Computed values

| Crystal | Symmetry | System | Method | Result | measured |
|---|---|---|---|---|---|
| Ba2La2CoTe2O12 | R-3 | - | HSE | unit-cell edge length a 5.712 Å; c lattice constant 27.76 Å; mass per unit volume 6.724 g/cc; mean nearest-neighbor separation 2.069 Å; mean nearest-neighbour (NN) distance of barium for a coordination number of 6 2.750 Å | a = 5.693 Å (295 K, powder X-ray diffraction) |
| NbRh3 | Pm-3m | - | r²SCAN | unit-cell edge length a 3.866 Å; mass per unit volume 11.54 g/cc; mean nearest-neighbor separation 2.734 Å; smallest interatomic separation 2.734 Å | a = 3.865 Å (L1_2) |
| Zr2PdSb3 | P-4m2 | Ti substituting for Zr, 12.5% Ti | r²SCAN | unit-cell edge length a 3.937 Å; c lattice constant 8.622 Å; average distance from the impurity site to the 9 nearest atoms 2.937 Å; relative change in volume per atom -1.214 % | - |
| lead diselenide | I4/mcm | - | r²SCAN | unit-cell edge length a 6.478 Å; c lattice constant 7.799 Å | a = 6.427, c = 7.703 Å (powder X-ray diffraction) |
| ordered Sn0.1Ge0.3Si0.6 | I-4m2 | gallium dopant on a silicon site (next to 2 Ge and 2 Si), 1 out of 30 | r²SCAN | unit-cell edge length a 3.966 Å; c lattice constant 28.25 Å; average distance from the impurity site to the 4 nearest atoms 2.424 Å; relative change in volume per atom 0.280 % | - |
| Sc4Ge2Sb | I-42d | Bi substituting for Sb, 1 in 4 | r²SCAN | unit-cell edge length a 8.476 Å; c lattice constant 8.321 Å; average distance from the impurity site to the 8 nearest atoms 3.012 Å; relative change in volume per atom 0.621 % | - |
| SrZn4Si3 | P4/mmm | barium dopant on a strontium site, 1 out of 4 | r²SCAN | unit-cell edge length a 4.361 Å; c lattice constant 7.693 Å; average distance from the impurity site to the 16 nearest atoms 3.330 Å; relative change in volume per atom 1.167 % | - |
| PtAgBi2O6 | R3 | phosphorus dopant on an oxygen site (4-fold site), 1 out of 18 | GGA-PBEsol | unit-cell edge length a 5.766 Å; c lattice constant 15.48 Å; average distance from the impurity site to the 4 nearest atoms 2.542 Å; relative change in volume per atom 1.866 % | - |
| Ba3VO5 | I4/mcm | - | HSE | unit-cell edge length a 7.277 Å; c lattice constant 11.84 Å | - |
| EuRu2As2 | I4/mmm | - | GGA-PBEsol | unit-cell edge length a 4.154 Å; c lattice constant 10.38 Å; mass per unit volume 9.347 g/cc; mean nearest-neighbor separation 2.577 Å; smallest interatomic separation 2.411 Å | a = 4.172, c = 10.778 Å (polycrystal, powder XRD) |
| rhombohedral bismuth(III) selenide | - | scandium dopant on a bismuth site, with 25% scandium | r2SCAN+rVV10 | unit-cell edge length a 4.066 Å; average distance from the impurity site to the 6 nearest atoms 2.766 Å; relative change in volume per atom -3.979 % | - |
| Tc2P3 | C2/m | - | r²SCAN | unit-cell edge length a 12.34 Å; unit-cell edge length b 3.109 Å; c lattice constant 9.012 Å | - |
| YCu3O4 | Pm-3n | F substituting for O, 1 in 16 | r²SCAN | unit-cell edge length a 5.613 Å; average distance from the impurity site to the 3 nearest atoms 2.125 Å; relative change in volume per atom 1.180 % | - |
| Ti2PtPdIn2 | P-6m2 | gallium dopant on an indium site (next to 3 Pd, 2 Pt and 6 Ti), 1 out of 12 | r²SCAN | unit-cell edge length a 4.621 Å; c lattice constant 5.546 Å; average distance from the impurity site to the 11 nearest atoms 2.801 Å; relative change in volume per atom -0.978 % | - |
| zeta′-Au5Sn | - | scandium dopant on a tin site, 1 out of 4 | r²SCAN | unit-cell edge length a 5.108 Å; c lattice constant 14.55 Å; average distance from the impurity site to the 12 nearest atoms 2.910 Å; relative change in volume per atom -0.696 % | - |
| ScInW2O8 | P-3m1 | molybdenum dopant on a tungsten site, with 16.7% molybdenum | HSE | unit-cell edge length a 5.839 Å; c lattice constant 7.567 Å; average distance from the impurity site to the 4 nearest atoms 1.754 Å; relative change in volume per atom -0.201 % | - |
| MgFe2P2O8 | P1 | - | GGA-PBEsol | unit-cell edge length a 4.888 Å; unit-cell edge length b 5.139 Å; c lattice constant 6.571 Å | - |
| CsTiO6I | P312 | - | r²SCAN | unit-cell edge length a 5.185 Å; c lattice constant 6.770 Å | - |
| AlB2-type vanadium diboride | - | ruthenium dopant on a vanadium site, 1 out of 8 | GGA-PBEsol | unit-cell edge length a 2.990 Å; c lattice constant 3.017 Å; average distance from the impurity site to the 12 nearest atoms 2.324 Å; relative change in volume per atom 1.426 % | - |
| LiSrZnF6 | P312 | - | r²SCAN | unit-cell edge length a 5.133 Å; c lattice constant 5.235 Å | - |
| Cr3Si-type Mo3Al | - | bismuth dopant on a molybdenum site, with 16.7% bismuth | r²SCAN | unit-cell edge length a 5.094 Å; average distance from the impurity site to the 14 nearest atoms 2.993 Å; relative change in volume per atom 9.207 % | - |
| SrCuRhSb2 | P4/nmm | - | r²SCAN | unit-cell edge length a 4.584 Å; c lattice constant 10.68 Å; mass per unit volume 7.368 g/cc; mean nearest-neighbor separation 2.804 Å; smallest interatomic separation 2.620 Å | - |
| YScSb2 | Pmmn | - | r²SCAN | unit-cell edge length a 4.271 Å; unit-cell edge length b 6.073 Å; c lattice constant 8.544 Å; mass per unit volume 5.655 g/cc; mean nearest-neighbor separation 2.973 Å; smallest interatomic separation 2.945 Å | - |
| ordered Ga0.875Al0.125P0.5As0.5 | P3m1 | germanium dopant on an arsenic site (site 4 of 4), with 6.25% germanium | r²SCAN | unit-cell edge length a 3.915 Å; c lattice constant 25.92 Å; average distance from the impurity site to the 4 nearest atoms 2.420 Å; relative change in volume per atom 0.014 % | - |